Computed values

compound	space group	theory	remark	result	experimental value
Cs4Mo2O7(O2)	Cm	r2SCAN+U	-	mean atomic volume 22.4 Å^3/atom	-
orthorhombic LiMnSnO4	Imma, no. 74	GGA-PBE	-	density ρ 4.88 g/cm^3; energy relative to the most stable decomposition products 38 meV/atom; atomization energy per atom 4.76 eV/atom	-
tetragonal thallium perrhenate (TlReO4)	I41/amd, no. 141	r2SCAN meta-GGA	-	E_form -1.63 eV/atom	-
KLaBiFeO6	C2/m	r2SCAN+U	-	mean atomic volume 13.3 Å^3/atom	-
orthorhombic KNaPd	Pnma, no. 62	r2SCAN meta-GGA	-	magnetization M 0.00 μB per atom	-
trigonal Li5Co2F12	P312, no. 149	HSE06 hybrid DFT	-	electronic band gap at the HSE06 level 3.23 eV	-
pyrite-type MgTe2	Pa-3	rev-vdW-DF2	-	mean atomic volume 29.4 Å^3/atom	volume = 28.89 Å³/atom (diffraction)
orthorhombic Tl5AsS4	Cmc21, no. 36	GGA-PBEsol	-	magnetization M 0.00 μB per atom	-
monoclinic rubidium carbodiimide (Rb2CN2)	C2/m, no. 12	r2SCAN meta-GGA	-	magnetization M 0.00 μB per atom	-
tetragonal BaCuVSe4	P4/n, no. 85	r2SCAN+rVV10	-	mean atomic volume 25.3 Å^3/atom	-
cubic Cs2TlCrF6	Fm-3m, no. 225	r2SCAN+U	the magnetic order is undecided	magnetization M 0.30 μB per atom	-
cubic La3Ga	Pm-3m, no. 221	r2SCAN meta-GGA	-	density ρ 6.73 g/cm^3; energy relative to the most stable decomposition products 64 meV/atom; atomization energy per atom 3.97 eV/atom; electronic DOS g(EF) 1.44 per eV per atom	-
tetragonal Cs2TlScF6	I4/m, no. 87	DD-RSH-CAM with spin-orbit coupling	-	calculated band gap Eg 8.15 eV	-
wurtzite magnesium telluride	-	HSE06 hybrid DFT	-	calculated band gap Eg 3.38 eV	band gap = 3.49 eV (β, wurtzite, direct)
trigonal CoPtS2Br2	P-3m1, no. 164	r2SCAN+rVV10	-	calculated minimum direct energy gap 1.38 eV	-
rhombohedral ScGaAl2O6	R3, no. 146	r2SCAN meta-GGA	-	mean atomic volume 9.4 Å^3/atom	-